Simulation summary

Calculations on HfTa4N5 [I4/mmm] (at 3 GPa) with DFT (PBE) yield a mean atomic volume of 10.9 A^3/atom.
With DFT-LDA, we obtain for Pt₂LiZn [P4/mmm] a mean atomic volume of 12.8 A^3/atom.
With PET-MAD-S 1.6 (machine-learned potential), we obtain for ordered Si₀.₅Ge₀.₂₅Sn₀.₂₅ [P3m1] (uniaxial strain ∥ [112̄0]: +0.8%) a mean atomic volume of 24.4 A^3/atom.
With PET-OMat-S+D3(BJ) (machine-learned potential), we obtain for HfGe₂TiO₈ [Pmm2] (uniaxial strain ∥ [010]: +2%) a mean atomic volume of 11.3 A^3/atom.
Calculations on CdGe4S5 [I4/mmm] with DFT (PBEsol) yield a mean atomic volume of 19.2 A^3/atom.
With EAM (force field), we obtain for delta-Al₃Ni₂ a mean atomic volume of 15.7 A^3/atom.
With DFT (PBEsol), we obtain for Sn₃Ge₂Si [Cm] (uniaxial strain ∥ [100]: -3.6%) a mean atomic volume of 27.3 A^3/atom.
In the lab, unstrained MgCl2 (P-3m1) shows a volume of 22.68 Å³/atom (diffraction). With PBEsol+D3, we obtain for MgCl₂ [P4₂/mnm] (-2% equibiaxial strain in (001)) a mean atomic volume of 20.6 A^3/atom.
As measured, NbN (Fm-3m) at ambient pressure has a volume of 10.52 Å³/atom (diffraction). Calculations on NbN [P6₃mc] (external pressure of 9 GPa) with DFT (PBEsol) yield a mean atomic volume of 12.3 A^3/atom.
Calculations on Ga₆NP₂As₃ [P3m1] with GFN1-xTB (tight binding) yield a mean atomic volume of 21.6 A^3/atom.
Calculations on MoS₃ [Pm3̄m] with PET-OMAD-S (machine-learned potential) yield a mean atomic volume of 24.9 A^3/atom.
Calculations on Zn3S2Se [Imm2] with DFT (PBEsol) yield a mean atomic volume of 20.2 A^3/atom.
With optB88-vdW, we obtain for MoVS3Te [Pmn21] a mean atomic volume of 20.1 A^3/atom.
Calculations on Ba₂HfTiTe₆ [P3̄m1] (external pressure of 3 GPa) with DFT (PBE) yield a mean atomic volume of 31.2 A^3/atom.
Experimentally, unstrained Ni3S4 (Fd-3m) has a volume of 15.10 Å³/atom (diffraction). With SevenNet-l3i5 (machine-learned potential), we obtain for spinel Ni₃S₄ (-2.4% equibiaxial strain in (001)) a mean atomic volume of 14.6 A^3/atom.
Calculations on Cd₂WC₂ [Imm2] with DFT (PBEsol) yield a mean atomic volume of 18.2 A^3/atom.